DFT results

| compound | symmetry | system | theory | remark | result | experiment |
|---|---|---|---|---|---|---|
| α-quartz SiO2 | P3221 | - | DFT (r2SCAN) | - | bulk modulus 38 GPa | bulk modulus 37 GPa (α-quartz) |
| RbLiS | P4/nmm | - | r2SCAN+rVV10 | - | energy of the cheapest swap of two unlike atoms 2.57 eV | - |
| Ca₂MoO₆Ta | P2₁/c, monoclinic | - | r2SCAN+U+rVV10 | - | bulk modulus 179 GPa | - |
| AsFeNTh | P4/nmm, tetragonal | - | BEEF-vdW | - | density 8.72 g/cm³; energy above competing phases -71 meV/atom; states at Fermi level 0.10 per eV per atom | - |
| chalcopyrite copper gallium telluride | - | - | r2SCAN+rVV10 | - | density 5.98 g/cm³; energy above competing phases -34 meV/atom; cohesive energy 3.35 eV/atom | density 5.99 g/cm³ (chalcopyrite), cohesive energy 3.239 eV per atom (heat of atomization) |
| Bi₂S₂Se | Pnma, orthorhombic | neutral vacant bismuth site, Bi-rich growth conditions | r2SCAN+rVV10 | - | formation energy 2.97 eV | - |
| CdHg₂STe₂ | Cmc2₁, orthorhombic | - | r2SCAN+rVV10 | - | formation energy -0.32 eV per atom | - |
| BiMg₂Pd₅(201) | Pbam, orthorhombic | - | DFT (r2SCAN) | on (201), next to Pd | energy of H2's fragments side by side in r2SCAN -1.07 eV | - |
| BaCuSb₂(102) | P4/nmm, tetragonal | - | r2SCAN+rVV10 | - | surface energy 0.59 J/m² | - |
| magnesium selenate | Cmcm, orthorhombic | vacant oxygen site | the study of a defect in HSE06 (with r2SCAN's lattice and size correction) | - | defect's donor level by HSE06, below the conduction-band bottom 4.81 eV; defect's deepest level by HSE06, from the nearer band edge 0.74 eV | - |
| CaF₆Zn₂ | Pbcn, orthorhombic | - | DFT (r2SCAN) | - | volume 12.1 Å³ per atom | - |
| CdCsGdS₃ | Cmcm, orthorhombic | - | DFT (r2SCAN) | - | elongation of the equilibrium shape 1.17; flatness of the equilibrium shape 1.54; share of the equilibrium shape on its main form of face 39 %; mean surface energy of the equilibrium shape 0.37 J/m²; formation energy of a 5 nm particle -1.575 eV per atom; sphericity of the equilibrium shape 0.87 | - |
| HgMgO₂ | R-3m, rhombohedral | - | DFT (r2SCAN) | no self-trapped carrier was found | hole self-trapping energy 0.00 eV | - |
| strontium indium sulfide | Pnma, orthorhombic | - | r2SCAN+rVV10 | - | bulk modulus 75 GPa | - |
| Sr4Zr3O10 | Pbca | - | G0W0 with the Bethe-Salpeter equation (from r2SCAN) | - | calculated optical gap by G0W0 and the Bethe-Salpeter equation 5.38 eV; energy of the lowest direct exciton by G0W0 and the Bethe-Salpeter equation 5.44 eV; calculated binding energy of the exciton that the optical gap counts 0.55 eV | - |
| NiSi₃Y | Cmmm, orthorhombic | - | r2SCAN, at 300 K with vibrations | - | volume at 300 K with vibrations by r2SCAN 16.42 Å³ per atom | NiSi3Y (Amm2): volume 16.59 Å³/atom (diffraction) |